Calculations on an isolated sheet of Bi3AsSeSTe4 with PBE0@PBE (remark: doubtful) yield an ionization potential of 5.72 eV. With rSCAN, we obtain for Sn2CS (space group P63/mmc) (remark: doubtful: it includes the strain energy of another functional's geometry) a formation energy of 0.53 eV/atom. Calculations on AlGaO<sub>5</sub>Sn (space group P2/m, no. 10) with GGA-PBE yield a volume of 11.7 Å³/atom. Calculations on Ge<sub>3</sub>STe<sub>2</sub> (space group I4/mmm, no. 139) with GGA-PBE yield a volume of 24.8 Å³/atom. Calculations on MnSe (space group Cmc2<sub>1</sub>, no. 36) (uniaxially strained by -1% along [010]) with MACE-MPA-0+D3(BJ) (machine-learned potential) yield a volume of 25.3 Å³/atom. As measured, unstrained MnSe (P63mc) has a volume of 24.70 Å³/atom (diffraction). With DFT-LDA, we obtain for alpha-MnS (space group Fm-3m) (on the lattice of MnSe) (remark: doubtful) a density of states within about 0.2 eV of the Fermi level of 0.604 states/eV per atom. Calculations on ordered Al<sub>1.5</sub>Ga<sub>0.5</sub>O<sub>3</sub> (space group Cm, no. 8) (-3% biaxial strain parallel to (010)) with DFT-LDA (remark: doubtful) yield a hole mass (harmonic mean over directions) of 3.950 m_e. Calculations on ZnCl2 (space group Ibam) with HSE06 hybrid DFT yield a theoretical smallest direct gap of 5.642 eV. With r2SCAN meta-GGA, we obtain for Hf4CN3 (space group C2/m) (C2/m order with 42% unlike pairs) a density of 13.60 g/cm³, a mean distance to the nearest neighbour of 2.250 Å, a lattice constant a of 10.17 Å, a lattice constant b of 4.534 Å, a lattice constant c of 9.095 Å and a β of the conventional cell of 116.6 °. With SevenNet-l3i5 (machine-learned potential), we obtain for ordered Cd<sub>0.5</sub>Zn<sub>0.5</sub>Te (space group P3m1, no. 156) a volume of 33.0 Å³/atom. With GGA-PBE, we obtain for an ultrathin sheet of MnPTe<sub>3</sub> a mean distance to the nearest neighbour of 2.525 Å, a height between the outermost atoms of 3.532 Å, a lattice constant a of 6.824 Å and a mean distance from the Te site to its first shell of neighbours of 2.516 Å. Calculations on CsSb<sub>2</sub>Se<sub>4</sub> (space group P-1, no. 2) (+3% biaxial strain in (001), no Poisson relaxation) with PBE+D3(BJ) yield a theoretical band gap of 0.89 eV. With r2SCAN meta-GGA, we obtain for FeNi<sub>2</sub>Rh (space group P3m1, no. 156) a magnetic moment of 1.29 μB/atom. With RPBE, we obtain for Ca<sub>2</sub>GeO<sub>4</sub> (space group P2<sub>1</sub>/c, no. 14) an electron effective mass of 0.47 m_e. With SevenNet-l3i5 (machine-learned potential), we obtain for CoCu (space group Pm-3m, no. 221) an energy relative to the P2/m structure of 139.2 meV/atom. With GGA-PBEsol, we obtain for O<sub>6</sub>Pb<sub>2</sub>TiZr (space group Pmm2, no. 25) (+0.5% biaxial strain parallel to (001)) an energy relative to the unstrained cell of 0.383 meV/atom and a mean in-plane stress, positive in tension of 0.922 GPa. With GGA-PBEsol, we obtain for ordered AlSb<sub>0.25</sub>As<sub>0.75</sub> (space group P-43m, no. 215) (-0.75% biaxial strain parallel to (001)) an energy relative to the unstrained cell of 0.897 meV/atom and a mean in-plane stress, positive in tension of -0.759 GPa. Calculations on Co<sub>4</sub>Cu (space group Cm, no. 8) (uniaxially strained by -1% along [100]) with GGA-PBEsol yield a density of states within about 0.2 eV of the Fermi level of 0.987 states/eV per atom, a spin polarisation near the Fermi level of -65.96 %, a largest spin moment on one atom of 1.557 μB, an energy relative to the unstrained cell of 0.838 meV/atom and a uniaxial stress, positive in tension of -2.569 GPa. Calculations on O<sub>2</sub>PbSnSr<sub>6</sub> (space group Fm-3m, no. 225) (lattice parameters set to Ca<sub>6</sub>SnPbO<sub>2</sub> values) with SevenNet-0 (machine-learned potential) yield a bulk modulus of 112 GPa. Calculations on Sb<sub>2</sub>Te<sub>3</sub> (space group Pnma, no. 62) with PBE+D3(BJ) (remark: doubtful) yield a hole mass (harmonic mean over directions) of 1.345 m_e. In the lab, Sb2Te3 (R-3m) shows a hole mass of 0.34 m_e (300 K). Calculations on Al<sub>2</sub>LaLuO<sub>6</sub> (space group P4/mmm, no. 123) with MACE-MPA-0+D3(BJ) (machine-learned potential) yield a formation energy of -3.49 eV/atom. Calculations on rock-salt YS (space group Fm-3m) with r2SCAN meta-GGA yield a formation energy of -2.28 eV/atom. With GGA-PBE, we obtain for CHfTa (space group P3m1, no. 156) a density of states within about 0.2 eV of the Fermi level of 0.948 states/eV per atom and a mean Fermi velocity of 2.953 10⁵ m/s. With rev-vdW-DF2, we obtain for ordered W<sub>0.25</sub>Mo<sub>0.75</sub>Te<sub>2</sub> (space group P-6m2, no. 187) (+2.4% biaxial strain parallel to (0001)) a theoretical smallest direct gap of 0.778 eV. Calculations on InN<sub>3</sub>Sc<sub>2</sub> (space group P-3m1, no. 164) with GW (G₀W₀@PBE) yield a theoretical band gap of 2.02 eV. With r2SCAN+rVV10, we obtain for AsInPt<sub>5</sub> (space group P4/mmm, no. 123) a density of states within about 0.2 eV of the Fermi level of 0.169 states/eV per atom. With GGA-PBEsol, we obtain for ordered Hf<sub>0.25</sub>Zr<sub>0.75</sub>O<sub>2</sub> (space group P-4m2, no. 115) (-0.8% biaxial strain parallel to (001)) a volume of 10.9 Å³/atom. With GGA-PBEsol, we obtain for HfSiO4 (space group F-43m) (remark: without LO-TO splitting) a highest zone-center phonon of 1071 cm-1. Experiment gives HfSiO4 (I41/amd) a highest zone-centre phonon of 1018 cm⁻¹ (Raman spectroscopy). With GGA-PBEsol, we obtain for ordered Ta<sub>0.5</sub>Nb<sub>0.5</sub>Ru (space group P4/mmm, no. 123) (-1.5% biaxial strain parallel to (100)) (remark: doubtful) a mean Fermi velocity of 3.705 10⁵ m/s and an energy relative to the unstrained cell of 9.833 meV/atom. With PET-OMat-S (machine-learned potential), we obtain for CuMoN2 (space group P63/mmc) a formation energy of 0.05 eV/atom. Calculations on C<sub>5</sub>Hf<sub>4</sub>W (space group R-3m, no. 166) (uniaxially strained by +0.8% along [0001]) with r2SCAN meta-GGA yield a density of states within about 0.2 eV of the Fermi level of 0.174 states/eV per atom. Calculations on wolframite NiO<sub>4</sub>W with revPBE yield a magnetic moment of 0.33 μB/atom.